Computed values

DFT (PBEsol) run on AgMg2Sb [Fm-3m, No. 225] finished: mean atomic volume = 20.9 A^3/atom
r2SCAN+SOC run on Rh9V2Hf [P-3m1, No. 164], biaxial ε_∥ = +1.6%, (0001) plane finished: N(E) within ~0.4 eV of E_F = 0.716 states/eV per atom
DFT (r2SCAN) run on AuSr2P [Fm-3m, No. 225] finished: ΔH_f = -1.04 eV atom⁻¹
HSE06+BSE run on ordered SrBr0.75Cl1.25 [Pm, No. 6] finished: BSE refractive index at 589 nm = 1.861
EAM (force field) run on cobalt aluminide [P6/mmm, No. 191] (remark: without LO-TO splitting) finished: highest Γ-point phonon frequency = 335 cm^-1
SCAN0 run on In2TlCsI4 [P2/m, No. 10], +0.5% [010] uniaxial strain finished: calculated smallest direct gap = 3.571 eV
rVV10 run on indium(III) bromide [C2/m, No. 12] finished: mean atomic volume = 31.6 A^3/atom; vs experimental value: volume = 30.33 Å³/atom (diffraction)
PET-MAD-S 1.6 (machine-learned potential) run on In7As2Sb5 [R3m], +1.5% uniaxial strain along [11-20], other dimensions held finished: frequency of the lowest Γ-point optical mode (negative values denote imaginary frequencies) = 20.94 cm^-1
DFT (LDA) run on TiSn2S3Se3 [P3m1, No. 156], at 2 gigapascals finished: mean atomic volume = 20.8 A^3/atom
DFT (r2SCAN) run on ordered CsSn0.5Ge0.5FBr2 [Pm, No. 6] finished: ΔH_f = -1.82 eV atom⁻¹
PBEsol+DMFT run on NiLaBN [P4/nmm, No. 129] finished: long-time d-shell moment in the paramagnet (maximum over sites) = 0.065 Bohr magnetons, max. instantaneous d moment = 1.032 Bohr magnetons, QP mass enhancement = 1.116
DFT (r2SCAN) run on Hf3GeO8 [P-43m] finished: incompressibility = 255 GPa